Simulation summary

At the DFT (r2SCAN) level, Rb3Mn2CAs2 (I4/mmm) shows a largest atom-resolved magnetic moment of 4.11 μB, a magnetization of 0.00 T and an energy by which FM order is favored over the best competing order of -366 meV per magnetic atom.
At the DFT (r2SCAN) level, V(OH)F (Cc) shows a largest atom-resolved magnetic moment of 2.22 μB, a magnetization of 0.00 T and an energy by which FM order is favored over the best competing order of -82 meV per magnetic atom.
At the DFT (r2SCAN) level, hexagonal MnCoGe (P6_3/mmc) shows a largest atom-resolved magnetic moment of 3.59 μB and an unsigned degree of spin polarisation at E_F of 0.0 %. When it is measured, the ordered moment is 2.4 μB (hexagonal Ni2In-type, for Mn, NMR).
At the DFT (PBE) level, GdZrN2 (R-3m) shows a largest atom-resolved magnetic moment of 6.80 μB, a magnetization of 0.00 T, an unsigned degree of spin polarisation at E_F of 0.0 % and an energy by which FM order is favored over the best competing order of -1 meV per magnetic atom.
At the DFT (r2SCAN) level, Rb2PbPdF6 (Fm-3m) shows a largest atom-resolved magnetic moment of 1.37 μB, a magnetization of 0.00 T and an energy by which FM order is favored over the best competing order of -29 meV per magnetic atom.
According to DFT (PBE), monoclinic LiMnO2 (C2/m) has a largest atom-resolved magnetic moment of 3.03 μB, a magnetization of 0.00 T and an energy by which FM order is favored over the best competing order of -139 meV per magnetic atom. Measurements on LiMnO2 (Pmmn) find an ordered moment of 3.69 μB (for Mn, at 11 K, by neutron diffraction, on a powder).
According to DFT (r2SCAN), GdCu3Ga2 (Cmmm) has a largest atom-resolved magnetic moment of 7.10 μB, a magnetization of 0.00 T, an unsigned degree of spin polarisation at E_F of 0.0 % and an energy by which FM order is favored over the best competing order of -15 meV per magnetic atom.
At the DFT (r2SCAN) level, FeNiGe (F-43m) shows a largest atom-resolved magnetic moment of 3.27 μB, a magnetization of 1.07 T, an unsigned degree of spin polarisation at E_F of 4 % and an energy by which FM order is favored over the best competing order of 34 meV per magnetic atom.
According to DFT (r2SCAN), HfMnAs (Pnma) has a largest atom-resolved magnetic moment of 2.92 μB, a magnetization of 0.00 T, an unsigned degree of spin polarisation at E_F of 0.0 % and an energy by which FM order is favored over the best competing order of -15 meV per magnetic atom.
According to DFT (r2SCAN), VTcBr2Cl4 (C2) has a largest atom-resolved magnetic moment of 2.20 μB, a magnetization of 0.00 T and an energy by which FM order is favored over the best competing order of -92 meV per magnetic atom.
At the DFT (r2SCAN) level, HfMnCo (Imma) shows a largest atom-resolved magnetic moment of 2.95 μB, a magnetization of 0.94 T, an unsigned degree of spin polarisation at E_F of 20 % and an energy by which FM order is favored over the best competing order of 73.8 meV per magnetic atom.
According to DFT (r2SCAN), MnFeSiN3 (Cc) has a largest atom-resolved magnetic moment of 3.67 μB and a magnetization of 0.00 T.